DFT results

* trigonal Pb2Pr4Cl3 in P-3m1: rev-vdW-DF2 average volume per atom 30.6 Å³/atom
* trigonal SnSeS in P3m1: HSE06+D3 average volume per atom 23.2 Å³/atom
* tetradymite-type Bi2Te2Se in R-3m: DFT-r2SCAN average volume per atom 34.5 Å³/atom
* rhombohedral LaGdO2 in R-3m: DFT-r2SCAN average volume per atom 15.9 Å³/atom
* Sc5Rh15B in P4/mmm: DFT-r2SCAN average volume per atom 14.6 Å³/atom
* rhombohedral InGeTe in R-3m: r2SCAN+rVV10 average volume per atom 31.1 Å³/atom
* PrInTe2 in R-3m: r2SCAN+rVV10 average volume per atom 35.3 Å³/atom
* Cu2CdO4 in I41/a: r2SCAN+U+rVV10 average volume per atom 10.5 Å³/atom
* orthorhombic NdBi3O4Cl4 in Pmm2: DFT-r2SCAN average volume per atom 19.0 Å³/atom
* orthorhombic Ti3CrAl2 in Cmmm: DFT-r2SCAN average volume per atom 15.2 Å³/atom
* hexagonal Re2N in P63/mmc: DFT-r2SCAN average volume per atom 11.4 Å³/atom
* tetragonal ordered Hf0.5Ti0.5Ir3 in P4/mmm: DFT-r2SCAN average volume per atom 14.8 Å³/atom
* zinc-blende ZnO: DFT-HSE06 average volume per atom 11.9 Å³/atom; vs measured: ZnO (P63mc): volume 11.90 Å³/atom (293 K, diffraction)
* 1T-NbTe2: r2SCAN+rVV10 average volume per atom 27.2 Å³/atom; vs measured: NbTe2 (C2/m): volume 26.20 Å³/atom (diffraction)
* tetragonal Ga4GeSb2Te in I-42m: r2SCAN+rVV10 average volume per atom 27.4 Å³/atom
* Mo3Mn3B4 in Amm2: DFT-r2SCAN average volume per atom 10.3 Å³/atom